DFT results

MACE-MPA-0 (machine-learned potential) gives S3 Sn1 Sr1 in Pnma, No. 62 (+1.5% uniaxial strain along [100]) a cell volume per atom of 23.5 Å³/atom.
DFT-PBE gives titanium arsenide in F4̄3m, No. 216 a cell volume per atom of 23.9 Å³/atom.
PET-OMat-S (machine-learned potential) gives Mo1 Si8 Ti2 V1 in P4/mmm, No. 123 a cell volume per atom of 13.8 Å³/atom.
PET-OMat-S (machine-learned potential) predicts that C5 Si4 W1 in R3m, No. 160 has a cell volume per atom of 11.0 Å³/atom.
DFT (LDA) predicts that As1 B4 P2 Sb1 in Pmm2, No. 25 has a cell volume per atom of 13.2 Å³/atom.
DFT-PBE predicts that TiSi in Cmmm has a cell volume per atom of 14.6 Å³/atom.
DFT-r2SCAN gives Ru3PtNiSi5 in P4mm a cell volume per atom of 12.5 Å³/atom.
MACE-MPA-0 (machine-learned potential) gives Si4 Ti3 V1 in Pmmm, No. 47 (+0.5% biaxial strain in the (001) plane) a cell volume per atom of 14.1 Å³/atom.
DFT-r2SCAN gives YGa2 in P6/mmm (+1.5% uniaxial strain along [0001]) a cell volume per atom of 21.1 Å³/atom. Experiment gives unstrained YGa2 (P6/mmm) a volume of 21.10 Å³/atom (diffraction).
PET-OMat-S (machine-learned potential) predicts that Ba2 Cu1 O6 W1 in P4/mmm, No. 123 (P4/mmm order with 67% unlike pairs) has a cell volume per atom of 14.3 Å³/atom. In experiments on Ba2 Cu1 O6 W1 (I4/m), the volume is 13.37 Å³/atom (diffraction).
PET-OMat-S (machine-learned potential) gives S8 Sn2 Te1 W1 in Pmm2, No. 25 (remark: doubtful: the cells may differ in a second way, such as a distortion that only some of them made, so their differences needn't come from the stated change) a cell volume per atom of 24.6 Å³/atom.
DFT-r2SCAN gives In1 O3 Sc1 in R32, No. 155 a cell volume per atom of 12.2 Å³/atom.
DFT-PBEsol gives Hf1 O8 Ti1 Zr2 in P4̄m2, No. 115 a cell volume per atom of 10.7 Å³/atom.
MACE-MPA-0 (machine-learned potential) predicts that Al1 C1 Hf1 Nb1 in P6̄m2, No. 187 (P-6m2 order with 0% unlike pairs) has a cell volume per atom of 15.7 Å³/atom.
PET-OMAD-S (machine-learned potential) predicts that delafossite CuTaN2 in R-3m (-3% uniaxial strain along [1-100]) has a cell volume per atom of 12.0 Å³/atom. As measured, unstrained CuTaN2 (R-3m) has a volume of 12.38 Å³/atom (293 K, diffraction).
rev-vdW-DF2 gives BP in P63/mmc a cell volume per atom of 16.0 Å³/atom. In the lab, BP (F-43m) shows a volume of 11.77 Å³/atom (diffraction).
GFN1-xTB (tight binding) predicts that As1 B2 N1 in P6̄m2, No. 187 (remark: doubtful: it relaxed to a cell whose proportions differ from the given one's by over 8%) has a cell volume per atom of 13.7 Å³/atom.
MACE-MPA-0 (machine-learned potential) predicts that O6 Pb1 Sr1 Ti2 in I4mm, No. 107 has a cell volume per atom of 12.7 Å³/atom.
DFT-PBEsol predicts that CoWP in Pnma (+1% uniaxial strain along [010]) has a cell volume per atom of 11.9 Å³/atom.
PET-OMAD-S (machine-learned potential) gives W3MoO12 in I4mm a cell volume per atom of 13.9 Å³/atom.
rigid-ion Morse (force field) predicts that pyrite-type stannic oxide in Pa3̄, No. 205 (at 2 GPa) has a cell volume per atom of 11.0 Å³/atom. When SnO2 (P42/mnm) at ambient pressure is measured, the volume is 11.92 Å³/atom (diffraction).
DFT-PBEsol predicts that C2 Hf3 N5 Zr4 in I4mm, No. 107 has a cell volume per atom of 11.9 Å³/atom.
SevenNet-l3i5 (machine-learned potential) gives Hf1 O4 W1 in Pc, No. 7 a cell volume per atom of 11.7 Å³/atom.
PET-OMAD-S (machine-learned potential) gives hexagonal WO3 in P6/mmm a cell volume per atom of 15.1 Å³/atom. Experimentally, WO3 (P6/mmm) has a volume of 14.99 Å³/atom (diffraction).